Simulation summary

Q: What does r2SCAN give for Tm2Pd2In [P4/mbm, tetragonal]?
A: The heat of formation is -0.96 eV per atom.

Task: estimate the r2SCAN+rVV10 result for AgHgSbTe3 [Cc, monoclinic].
Answer: magnetization M 0.00 μB per atom

Task: estimate the r2SCAN result for double perovskite Ba2EuNbO6 [I4/m, tetragonal].
Answer: heat of formation -3.19 eV per atom

Task: estimate the PBEsol result for NdThOs3Si3 [P4/nmm, tetragonal].
Answer: heat of formation -0.72 eV per atom

Q: What does r2SCAN give for TmAgPb [P-62m, hexagonal]?
A: The heat of formation is -0.43 eV per atom.

Task: estimate the r2SCAN result for K2GeO2F2 [I4/mmm, tetragonal].
Answer: V/N 13.4 A^3/atom

Task: estimate the HSE06 result for yttrium fluoride (YF3) [Cmcm, orthorhombic].
Answer: heat of formation -4.30 eV per atom
In the lab, YF3 (Pnma) shows a formation enthalpy of -1718.8 kJ/mol, or -4.4535 eV/atom (298 K).

Task: estimate the PBE result for Li4CaBi2 [R-3m, rhombohedral].
Answer: computed band gap 0.53 eV

Task: estimate the r2SCAN result for Fe7PtN [I-4m2, tetragonal].
Answer: magnetization M 2.30 μB per atom

Q: What does r2SCAN+U give for Mn3O4(OH)2 [C2, monoclinic]?
A: The G-modulus is 84 GPa and the Young's modulus is 213 GPa.

Task: estimate the r2SCAN result for Cs2K2OF2 [Cmmm, orthorhombic].
Answer: heat of formation -2.11 eV per atom

Q: What does HSE06 give for BaIBr [P-62m]?
A: The computed smallest direct band-gap energy Eg,dir is 4.35 eV.
Measurements on BaIBr (Pnma) find a band gap of 5.58 eV (measured exciton peak).

Q: What does r2SCAN+U give for Cs5Co2O7 [P21, monoclinic]?
A: The V/N is 24.5 A^3/atom.

Task: estimate the r2SCAN result for K3NaTh2O6 [C2/c, monoclinic].
Answer: magnetization M 0.00 μB per atom

Task: estimate the PBE result for Tm4Nb2O11 [P-1, triclinic] (remark: 4f moments left out).
Answer: magnetization M 0.00 μB per atom

Q: What does r2SCAN+rVV10 give for CaMnN2 [R-3m]?
A: The density ρ is 4.79 g/cm³, the energy above the convex hull of competing phases is 5 meV atom⁻¹ and the cohesive energy per atom is 4.76 eV per atom.

Q: What does r2SCAN give for V5Mn4Sn [P4/mmm]?
A: The heat of formation is -0.14 eV per atom.

Task: estimate the HSEsol result for Ag2Se [P212121].
Answer: heat of formation -0.15 eV per atom
Measurements on it find a formation enthalpy of -9 kcal/mol (298 K).

Q: What does HSE06 give for Li7Si2 [P-3m1]?
A: The V/N is 14.6 A^3/atom.

Q: What does r2SCAN give for HfNi2ZnAl4 [I4/mmm]?
A: The density ρ is 6.86 g/cm³, the energy above the convex hull of competing phases is 36 meV atom⁻¹, the cohesive energy per atom is 4.47 eV per atom and the density of states at the Fermi level is 0.38 per eV per atom.

Task: estimate the r2SCAN+rVV10 result for KTl5S3 [Cm].
Answer: density ρ 7.28 g/cm³, energy above the convex hull of competing phases 3 meV atom⁻¹ and cohesive energy per atom 3.00 eV per atom

Q: What does r2SCAN+rVV10 give for ThBr2F2 [Cmcm, orthorhombic]?
A: The computed band gap is 3.06 eV.

Task: estimate the r2SCAN result for rhombohedral double perovskite lead scandium tantalate.
Answer: V/N 13.6 A^3/atom

Q: What does G₀W₀@r2SCAN, before the exciton give for BaCaAsH [P-6m2, hexagonal]?
A: The computed QP gap Eg (G₀W₀, no e–h interaction) is 2.32 eV.

Task: estimate the r2SCAN+U result for CuNiCl3 [Cmc21, orthorhombic].
Answer: largest site-resolved magnetic moment 1.63 Bohr magnetons, saturation magnetisation μ_0M_s 0.00 T and energy by which FM order is favored over the best competing order -19 meV per magnetic atom

Task: estimate the r2SCAN result for potassium hexafluoroplatinate(V) (KPtF6) [R-3, rhombohedral] (remark: the magnetic order is undecided).
Answer: magnetization M 0.12 μB per atom

Q: What does r2SCAN give for KCuMnS2 [P42/mmc, tetragonal]?
A: The magnetization M is 0.00 μB per atom.

Q: What does HSE06 with spin-orbit coupling give for Cs2NiP2 [Cmcm, orthorhombic]?
A: The minimum direct gap minus fundamental gap from HSE06 with spin-orbit coupling is 0.34 eV and the HSE06 energy gap without minus with spin-orbit interaction is 0.00 eV.

Q: What does r2SCAN give for La2AlGe2 [Immm, orthorhombic]?
A: The density ρ is 6.08 g/cm³, the energy above the convex hull of competing phases is 74 meV atom⁻¹, the cohesive energy per atom is 4.63 eV per atom and the density of states at the Fermi level is 0.40 per eV per atom.

Q: What does r2SCAN give for SrIr2Ge2 [P4/nmm, tetragonal]?
A: The magnetization M is 0.00 μB per atom.

Q: What does r2SCAN+U give for TlCrCl3 [I4/mcm, tetragonal]?
A: The density ρ is 4.83 g/cm³.

Task: estimate the PBE result for LaIrSi [I41md, tetragonal].
Answer: density ρ 9.08 g/cm³, cohesive energy per atom 6.31 eV per atom and density of states at the Fermi level 0.52 per eV per atom